Simulation summary

rhombohedral LiPrS<sub>2</sub> (space group R-3m) was studied in HSE06, where its magnetic moment equals 0.50 Bohr magnetons per atom.
Within r2SCAN, monoclinic TlCu<sub>3</sub>Se<sub>2</sub> (space group C2/m) is found to have a volume of 19.7 Å3/atom.
orthorhombic SeO<sub>2</sub> (selenium dioxide) (space group Pmc2<sub>1</sub>) ((100)-plane biaxial strain: +0.75%) was studied in HSE06+D3, where its volume equals 15.1 Å3/atom. When unstrained SeO2 (P42/mbc) is measured, the volume is 14.65 Å³/atom (173 K, diffraction).
Within LDA, cubic MnBiO<sub>3</sub> (space group Pm-3m) is found to have a magnetic moment of 0.73 Bohr magnetons per atom. In experiments on MnBiO3 (perovskite), the saturation moment per atom is 0.72 μB.
Within HSE06, monoclinic CuAuBi<sub>2</sub>Te<sub>6</sub> (space group Cm) (ε = +2.4% along [001], all other strain components zero) is found to have an average nearest-neighbor distance ⟨d<sub>NN</sub>⟩ of 2.764 Å, a shortest Cu nearest-neighbour distance of 2.632 Å and a maximum distance from Cu to its first-shell neighbors of 2.650 Å.
Within PBEsol, Au2In5 (space group C2/m) is found to have a density of states within about 0.2 eV of the Fermi energy of 0.403 states/eV per atom.
Within PBEsol, wurtzite CdS (space group P63mc) (-2% biaxial strain in the (10-10) plane) is found to have an effective mass of electrons of 0.12 m0. Experimentally, unstrained CdS (wurtzite, P63mc) has an electron mass of 0.205 m_e (single crystal, exciton magneto-absorption).
tetragonal YbScRh<sub>2</sub>Te<sub>2</sub> (space group P-4m2) was studied in PBEsol (remark: 4f levels left out), where its theoretical VBM–CBM gap equals 0.00 eV.
Within LDA, orthorhombic CuAlS<sub>2</sub> (copper aluminum disulfide) (space group Pmn2<sub>1</sub>) is found to have a median energy of optical transitions of 4.790 eV.
Within r2SCAN, tetragonal Zr<sub>2</sub>Sn (space group I4/mcm) is found to have an a of 6.941 Å, a cell parameter along the c axis of 5.710 Å, a density of 7.272 g/cc, an average nearest-neighbor distance ⟨d<sub>NN</sub>⟩ of 2.910 Å and a closest interatomic contact involving tin of 2.855 Å.
hexagonal BaPt (space group P6<sub>3</sub>/mmc) was studied in HISS, where its volume equals 30.5 Å3/atom. Experiment gives it a volume of 30.01 Å³/atom (293 K, diffraction).
trigonal SbAlB<sub>2</sub>P<sub>4</sub> (space group P3m1) (in the GaAlB<sub>2</sub>P<sub>4</sub> lattice) was studied in HSE06, where its theoretical VBM–CBM gap equals 0.00 eV.
Within GAM, NaAg2TlSe2 (space group P-3m1) is found to have a bulk modulus B of 24 GPa.
V2PdCu (space group P4/mmm) was studied in r2SCAN+SOC, where its volume equals 13.1 Å3/atom.
Within PBEsol, monoclinic HfTi<sub>2</sub>S<sub>6</sub> (space group C2/m) is found to have a density of states within about 0.2 eV of the Fermi energy of 0.167 states/eV per atom.
tetragonal FePd<sub>2</sub>Au (space group P4/mmm) (↑↑↓ spin order) was studied in PBEsol, where its density of states within about 0.4 eV of the Fermi energy equals 0.844 states/eV per atom, its spin polarization near the Fermi level equals -12.24 %, its maximum site-projected spin moment equals 3.039 μB and its energy relative to the FM-initialized state equals 92.23 meV per Fe atom.
Within BEEF-vdW, monoclinic ScHf<sub>5</sub>N<sub>6</sub> (space group C2/m) (at 4 GPa) is found to have a density of states within about 0.4 eV of the Fermi energy of 0.271 states/eV per atom.
Within PBEsol, tetragonal MnNi<sub>2</sub>In<sub>3</sub> (space group P4/mmm) (at 6 GPa) is found to have an a of 3.016 Å, a cell parameter along the c axis of 9.763 Å, a density of 9.665 g/cc, an average nearest-neighbor distance ⟨d<sub>NN</sub>⟩ of 2.665 Å, a shortest In nearest-neighbour distance of 2.645 Å and a maximum distance from In to its first-shell neighbors of 3.138 Å.
Within PBEsol, monoclinic Sr<sub>2</sub>SnO<sub>4</sub> (strontium orthostannate) (space group P2<sub>1</sub>/c) (under uniaxial strain of +1.6% in the [010] direction) is found to have a theoretical VBM–CBM gap of 2.36 eV. In the lab, unstrained Sr2SnO4 (Cmce) shows an optical gap of 4.6 eV (roughly, at an unstated temperature, by optical absorption).
hexagonal K3Bi (space group P63/mmc) (at 1 GPa) was studied in PBEsol, where its theoretical minimum direct band gap equals 0.201 eV.
Within WC, Pt2TiTeSe5 (space group Cm) is found to have a theoretical VBM–CBM gap of 0.00 eV.
Within rVV10, monoclinic C<sub>32</sub>H<sub>22</sub>O<sub>2</sub> (space group P2<sub>1</sub>/c) (at 2 GPa) is found to have a volume of 8.4 Å3/atom. In the lab, C32H22O2 (P21/c) at ambient pressure shows a volume of 9.72 Å³/atom (93 K, diffraction).
Within optB88-vdW, monoclinic In<sub>2</sub>AlP<sub>2</sub>As (space group Cm) (remark: doubtful: it includes the strain energy of another functional's geometry) is found to have a formation enthalpy of -0.37 eV/atom.
tetragonal Fe<sub>2</sub>PdB<sub>2</sub> (space group P4/mbm) was studied in LDA (remark: without LO-TO splitting), where its highest phonon wavenumber at q = 0 (without LO–TO splitting) equals 698 1/cm.
Within HSE06, Au2AlInO4 (space group R-3m) is found to have a theoretical VBM–CBM gap of 1.13 eV.
Within SCAN+rVV10, Au2CoGeS4 (space group Pmn21) (no spin) is found to have a density of states within about 0.4 eV of the Fermi energy of 0.557 states/eV per atom.
Within r2SCAN, triclinic bismuth niobate is found to have a volume of 13.7 Å3/atom. In the lab, BiNbO4 (P-1) shows a volume of 13.55 Å³/atom (diffraction).
Hf2ZrSnS8 (space group P-1) (C2/m order) was studied in PBE0, where its theoretical VBM–CBM gap equals 2.21 eV.
Within PET-OMat-S (machine-learned potential), Rh2FeSe6 (space group C2/m) is found to have a lowest zone-center optical phonon frequency (negative if imaginary) of 78.30 1/cm.
Within PBEsol, orthorhombic Mn<sub>3</sub>FePt<sub>2</sub>Ni<sub>6</sub> (space group Pmm2) is found to have a formation enthalpy of -0.11 eV/atom.
Within r2SCAN, hexagonal Mn<sub>2</sub>P (dimanganese phosphide) (space group P6<sub>3</sub>/mmc) is found to have an elastic tensor component C<sub>33</sub> of 465.5 GPa, an elastic tensor component C<sub>44</sub> of 120.0 GPa, a Poisson's ratio ν<sub>H</sub> in the Hill approximation of 0.294, an aggregate compressional wave velocity V<sub>P</sub> of 7.292 km s⁻¹, a polycrystalline shear wave velocity of 3.937 km s⁻¹ and a Debye characteristic temperature from elastic data of 584.0 K.
Within rVV10, monoclinic C<sub>6</sub>H<sub>8</sub>As<sub>8</sub>S<sub>8</sub> (space group C2/m) (at 3 GPa) is found to have a density of 3.193 g/cc, an average nearest-neighbor distance ⟨d<sub>NN</sub>⟩ of 1.618 Å and a d<sub>avg</sub> (As site to first-shell neighbours) of 1.917 Å.